hafnium titanate (HfTiO₄) [P4̄2₁m] | r2SCAN | calculated lowest direct bandgap: 2.862 eV
pyrochlore yttrium hafnate [Fd3̄m], +2% axial strain along [001] at fixed cross-section | SevenNet-0 (machine-learned potential) | ΔE vs. the undeformed cell: 4.951 meV/atom | longitudinal stress in uniaxial tension (+) or compression (−): 5.946 GPa
B2 AlPd | PBEsol (remark: doubtful) | DOS within ~0.2 eV of EF: 0.471 states/eV per atom | mean magnitude of the group velocity on the Fermi surface: 5.859 10⁵ m/s
Mn₃SnC (manganese tin carbide) [Pm3̄m] | PBE | DOS within ~0.2 eV of EF: 0.789 states/eV per atom | DOS spin polarization near EF: -36.45 % | largest on-site spin moment: 1.095 Bohr magnetons; vs measured: ordered moment = 2.5 μB (cubic antiperovskite, for Mn, 6 K, neutron powder diffraction)
ScInN2 [P-3m1] | MACE-MPA-0 (machine-learned potential) | Hill-averaged shear modulus GH: 107.6 GPa | Young's modulus (Voigt–Reuss–Hill average): 266.2 GPa | second-order elastic constant C11: 341.5 GPa | second-order elastic constant C12: 101.5 GPa | second-order elastic constant C13: 81.47 GPa | second-order elastic constant C33: 308.6 GPa
LiSi₂N₃ [Cmc2₁] | LDA | lowest zone-center optical phonon frequency (negative if imaginary): 256.1 cm⁻¹ | average electronic part of the relative permittivity: 4.297 | n∞ (orientational average): 2.073
Ba2Sn3 [Immm], -0.8% biaxial strain in the (010) plane | PBEsol | cell volume per atom: 34.2 Å³ per atom
KNi₂Se₂ (potassium nickel selenide) [I4/mmm] | PBE | cell volume per atom: 20.6 Å³ per atom; vs measured: volume = 20.49 Å³/atom (diffraction)